Simulation summary

r²SCAN+U+rVV10 gives Rb2WBr6 [P4/mnc] a maximum local moment m_max of 1.40 μ_B, a J_s of 0.00 T and an energy gain of the FM state over the most stable alternative spin configuration of -5 meV per magnetic atom. r²SCAN+U+rVV10 gives orthorhombic CoReO4 [Cmmm] a D_calc of 8.08 g/cm^3. PBE gives CsLiF2 [C2/c] a shear elastic modulus of 9 GPa and a tensile modulus of 24 GPa. As measured, Ba2Cu3O4Br2 (I4/mmm) has a volume of 20.31 Å³/atom (diffraction). PBE predicts that tetragonal Ba2Cu3O4Br2 [I4/mmm] has a volume per atom of 21.4 A^3/atom. PBE predicts that monoclinic Hf5Sn2S12 [P2/m] has a calculated min. direct gap of 0.45 eV. Experimentally, FeTiO3 (R-3) has an ordered moment of 4 μB (for Fe, approximate, neutron diffraction). r²SCAN+U predicts that perovskite iron(II) titanate has a maximum local moment m_max of 3.42 μ_B, a J_s of 0.00 T and an energy gain of the FM state over the most stable alternative spin configuration of -18 meV per magnetic atom. r²SCAN gives cubic TiTc2Al [Fm-3m] a bulk modulus of 209 GPa. r²SCAN predicts that cubic Eu3BiN [Pm-3m] has a bulk modulus of 55 GPa. r²SCAN+rVV10 predicts that monoclinic Na3CuF4 [C2] has a total magnetic moment per atom of 0.00 μ_B/atom. r²SCAN+rVV10 gives BaCrSe3 [P-1] a total magnetic moment per atom of 0.00 μ_B/atom. r²SCAN+U predicts that orthorhombic dibarium ferrite [Imma] has a D_calc of 5.85 g/cm^3 and an energy relative to the most stable decomposition products of 20 meV atom⁻¹. an independent-particle absorption spectrum (r²SCAN, shifted to HSE06's gap) gives triclinic barium pyrosulfate [P-1] (gap: HSE06, wavelength: 589, thickness: 500) a calculated offset of the absorption edge above E_g of 0.92 eV, a n at 589 nm of 1.52 and an optical birefringence at 589 nm of 0.017. HSE06 predicts that LiCu2SbS4 [P-42m] has a calculated min. direct gap of 1.00 eV and a D_calc of 3.96 g/cm^3. r²SCAN predicts that orthorhombic ordered Mg0.5Cd0.5Se [Pna2_1] has a total magnetic moment per atom of 0.00 μ_B/atom. HSEsol predicts that orthorhombic Ge3Te2S4 [Fdd2] has a calculated min. direct gap of 2.40 eV, a calculated band gap including spin-orbit coupling of 2.33 eV, a D_calc of 3.30 g/cm^3 and an energy relative to the most stable decomposition products of 33 meV atom⁻¹. r²SCAN+rVV10 predicts that (H3O)2Sr(SO4)2 [R-3] has a total magnetic moment per atom of 0.00 μ_B/atom. r²SCAN+rVV10 gives MgMnVTe3 [P-6m2] an energy relative to the most stable decomposition products of 24 meV atom⁻¹. r²SCAN+U gives orthorhombic K2NiF5 [Immm] a D_calc of 3.10 g/cm^3 and an energy relative to the most stable decomposition products of 32 meV atom⁻¹. r²SCAN+rVV10 gives orthorhombic Tl2Pt3Se4 [Cmmm] a bulk modulus of 76 GPa. Experiment gives CaSO3 (phase not stated) a formation enthalpy of -1156 kJ/mol (298 K). PBE predicts that orthorhombic calcium sulfite [Pnma] has a ΔH_f of -2.10 eV atom⁻¹. AFQMC on cohesion (against r²SCAN) predicts that gamma-magnesium hydride has a change in cohesive energy on going from DFT to auxiliary-field QMC of -0.01 eV atom⁻¹. r²SCAN+U predicts that tetragonal Rb2CuScF6 [I4/mmm] (nonmagnetic calculation) has a D_calc of 4.23 g/cm^3. HSEsol predicts that BiCuTeBr2 [R3m] has a total magnetic moment per atom of 0.00 μ_B/atom. r²SCAN gives LaAuAs2 [Amm2] a D_calc of 8.83 g/cm^3, an energy relative to the most stable decomposition products of 8 meV atom⁻¹, a cohesive energy (E_coh) of 4.20 eV atom⁻¹ and a N(E_F) of 0.15 per eV per atom. Measurements on GdAlO3 (Pnma) find an optical gap of 7.08 eV (host exciton energy). r²SCAN predicts that rhombohedral gadolinium aluminate [R-3c] has a calculated min. direct gap of 4.58 eV. r²SCAN+rVV10 predicts that rhombohedral cesium hexafluorobromate [R-3] has a total magnetic moment per atom of 0.00 μ_B/atom. r²SCAN gives monoclinic KSmPdO3 [C2/m] a D_calc of 6.23 g/cm^3 and an energy relative to the most stable decomposition products of -5 meV atom⁻¹. r²SCAN gives MgNiRh2B [P4/mbm] a maximum local moment m_max of 1.00 μ_B, a J_s of 0.16 T, an absolute spin polarisation at the Fermi level of 1 % and an energy gain of the FM state over the most stable alternative spin configuration of 25 meV per magnetic atom. r²SCAN+D4 predicts that rhombohedral SeIBr [R3] has a D_calc of 4.18 g/cm^3 and an energy relative to the most stable decomposition products of 102 meV atom⁻¹. r²SCAN+rVV10 predicts that monoclinic Na2RuNbO6 [C2/m] has a maximum local moment m_max of 1.42 μ_B, a J_s of 0.00 T, an absolute spin polarisation at the Fermi level of 0.0 % and an energy gain of the FM state over the most stable alternative spin configuration of -138 meV per magnetic atom. PBE predicts that rock salt cerium monosulfide has a total magnetic moment per atom of 0.00 μ_B/atom. r²SCANh gives tetragonal SrY2Al2O7 [I4/mmm] a volume per atom of 11.0 A^3/atom.